{"compound": "NaLuF₄", "space_group": "P3̄", "method": "DFT-r2SCAN", "mean atomic volume [Å3/atom]": 11.6}
{"compound": "ScTiNi2", "space_group": "P4/mmm", "method": "DFT-r2SCAN", "ρ [g/cm^3]": 5.99, "energy above the lowest-energy combination of other phases [meV atom⁻¹]": 26, "cohesive energy [eV atom⁻¹]": 4.92, "total DOS at the Fermi energy [per eV per atom]": 0.91}
{"compound": "HfNiGe", "space_group": "F4̄3m", "method": "DFT-r2SCAN", "ρ [g/cm^3]": 10.45, "energy above the lowest-energy combination of other phases [meV atom⁻¹]": -103, "cohesive energy [eV atom⁻¹]": 5.77}
{"compound": "Hg₂GeTe₄", "space_group": "Pc", "method": "QSGW", "QSGW direct band gap [eV]": 1.07, "experiment": "Hg2GeTe4 (I-4): band gap 0.4 eV (polycrystal, Goldsmid-Sharp estimate from the measured Seebeck maximum)"}